ClHgPSr (space group Pmm2) | MACE-MPA-0 (machine-learned potential) (remark: without LO-TO splitting) | top zone-centre optical mode 327 cm^-1
Al₃AsGa₂Sb₄ (space group Imm2) | MACE-MPA-0 (machine-learned potential) (remark: without LO-TO splitting) | top zone-centre optical mode 302 cm^-1
Pb₂HfTiO₆ (lead hafnium titanium oxide) (space group P4/mmm) | MACE-MPA-0 (machine-learned potential) (remark: without LO-TO splitting) | top zone-centre optical mode 753 cm^-1
Na2TaNbO6 (space group R-3) | DFT-PBEsol (remark: without LO-TO splitting) | top zone-centre optical mode 922 cm^-1
high tridymite (silica) | Vashishta (force field) (remark: without LO-TO splitting) | top zone-centre optical mode 570 cm^-1; vs measured: SiO2 (P42/mnm): highest zone-centre phonon 966.2 cm⁻¹ (Raman)
CoPdGe₂ (cobalt palladium germanide) (space group P2₁) | PET-OMat-S (machine-learned potential) (remark: without LO-TO splitting) | top zone-centre optical mode 241 cm^-1
Mo₂Se₇TeW₂ (space group P3m1) | GFN1-xTB (tight binding) (remark: without LO-TO splitting) | top zone-centre optical mode 309 cm^-1
Ta2O5 (space group Cmmm) | DFT-PBE (remark: without LO-TO splitting) | top zone-centre optical mode 833 cm^-1
BaZrO3 (space group I4/mcm), -1.5% uniaxial strain along [001] | rigid-ion Morse (force field) (remark: doubtful: the result may have an error that comes from the set-up or the analysis; without LO-TO splitting) | top zone-centre optical mode 898 cm^-1; vs measured: unstrained BaZrO3 (cubic perovskite, Pm-3m): highest zone-centre phonon 516 cm⁻¹ (single crystal, infrared reflectivity with Kramers-Kronig analysis)
BInPSb (space group R3m) | MACE-MPA-0 (machine-learned potential) (remark: without LO-TO splitting) | top zone-centre optical mode 520 cm^-1
Co-Rh compound CoRh₃ (space group Cmmm) | SevenNet-0 (machine-learned potential) (remark: doubtful: it relaxed to a cell whose proportions differ from the given one's by over 8%; without LO-TO splitting) | top zone-centre optical mode 250 cm^-1
Pb2ZnBr6 (space group I4/mmm) | rVV10 (remark: without LO-TO splitting) | top zone-centre optical mode 189 cm^-1
GeSi (space group P6̄m2), -1.5% (101̄0) biaxial strain | DFT-r2SCAN (remark: without LO-TO splitting) | top zone-centre optical mode 489 cm^-1; vs measured: Si0.5Ge0.5 (diamond-type random alloy, Fd-3m): highest zone-centre phonon 490 cm⁻¹ (film, 300 K, Raman scattering)
InSn (space group Cmme), at 1.5 GPa | MACE-MPA-0 (machine-learned potential) (remark: doubtful: it relaxed to a cell whose proportions differ from the given one's by over 8%; without LO-TO splitting) | top zone-centre optical mode 109 cm^-1
B₆N₅P (space group R3), biaxially strained by -3.6% in the (0001) plane, cell otherwise fixed | DFT-PBEsol (remark: without LO-TO splitting) | top zone-centre optical mode 1175 cm^-1
Si2GeSn (space group P-4m2), -2% biaxial strain in the (001) plane | revPBE (remark: without LO-TO splitting) | top zone-centre optical mode 378 cm^-1
Al₂AsSb (space group R3m), -2% uniaxial strain parallel to [112̄0] | DFT-PBEsol (remark: without LO-TO splitting) | top zone-centre optical mode 358 cm^-1
Ba2HfZrTe6 (space group P-3m1) | PET-MAD-S 1.6 (machine-learned potential) (remark: without LO-TO splitting) | top zone-centre optical mode 206 cm^-1
C₃Ge₅ (space group P4̄3m), +2% uniaxial strain parallel to [001] | GFN1-xTB (tight binding) (remark: without LO-TO splitting) | top zone-centre optical mode 506 cm^-1
EuGe2-type CaSi2 (space group P-3m1) | DFT-r2SCAN (remark: without LO-TO splitting) | top zone-centre optical mode 438 cm^-1; vs measured: CaSi2 (layered Zintl phase, R-3m): highest zone-centre phonon 415 cm⁻¹ (powder, Raman spectroscopy)
Sc₃AlN₄ (scandium aluminum nitride) (space group Cmmm) | DFT-r2SCAN (remark: without LO-TO splitting) | top zone-centre optical mode 710 cm^-1
BN₂Sc (space group R3̄m) | DFT-PBEsol (remark: without LO-TO splitting) | top zone-centre optical mode 736 cm^-1
CdHgSTe (space group R3m), +3% biaxial strain in the (0001) plane | DFT-r2SCAN (remark: without LO-TO splitting) | top zone-centre optical mode 252 cm^-1
cubic SrZrO3 (space group Pm-3m), at 1.5 GPa | DFT-PBEsol (remark: without LO-TO splitting) | top zone-centre optical mode 583 cm^-1
HfSSe (space group P3m1), +1% (0001) biaxial strain | MACE-MPA-0+D3(BJ) (machine-learned potential) (remark: without LO-TO splitting) | top zone-centre optical mode 300 cm^-1
WMo₃C₄ (tungsten molybdenum carbide) (space group Pmm2) | SevenNet-0 (machine-learned potential) (remark: without LO-TO splitting) | top zone-centre optical mode 652 cm^-1
2H-copper gallium oxide | MACE-MPA-0+D3(BJ) (machine-learned potential) (remark: without LO-TO splitting) | top zone-centre optical mode 686 cm^-1; vs measured: CuGaO2 (rhombohedral delafossite, R-3m): highest zone-centre phonon 729 cm⁻¹ (Raman spectroscopy)
PZT 50/50 (space group Amm2) | SevenNet-l3i5 (machine-learned potential) (remark: without LO-TO splitting) | top zone-centre optical mode 776 cm^-1
HfTlAlAs₂ (hafnium thallium aluminum arsenide) (space group P4̄m2) | PET-OMat-S (machine-learned potential) (remark: without LO-TO splitting) | top zone-centre optical mode 272 cm^-1
Nb-Ru-Co-Al compound NbRuCoAl (space group P4mm) | DFT-r2SCAN (remark: without LO-TO splitting) | top zone-centre optical mode 386 cm^-1
Bi₂GeTe₄ (space group R3̄m), at 8 GPa | rVV10 (remark: without LO-TO splitting) | top zone-centre optical mode 163 cm^-1; vs measured: Bi2GeTe4 (R-3m) at ambient pressure: highest zone-centre phonon 159.8 cm⁻¹ (single crystal, 4 K, Raman scattering)
tetragonal perovskite barium titanate, -1.5% (001) biaxial strain | DFT-PBEsol (remark: without LO-TO splitting) | top zone-centre optical mode 543 cm^-1; vs measured: unstrained BaTiO3 (P4mm): highest zone-centre phonon 515 cm⁻¹ (single crystal, Raman)